DFT results

zinc-blende CdS (space group F-43m), -3% uniaxial strain along [001] / PET-OMAD-S (machine-learned potential) / atomic volume 24.6 Å³ per atom [experimental value: unstrained CdS (F-43m): volume 24.81 Å³/atom (diffraction)]
hcp Mg, -2.4% biaxial strain parallel to (11-20) / PBEsol (remark: doubtful) / energy difference ΔE with respect to the unstrained lattice 5.762 meV per atom
GeWO5 (space group Amm2, No. 38) / PBEsol / formation energy from the elements -1.77 eV atom⁻¹
Pb2SnTiO6 (space group R3m, No. 160) / PBE / calculated direct band gap 2.562 eV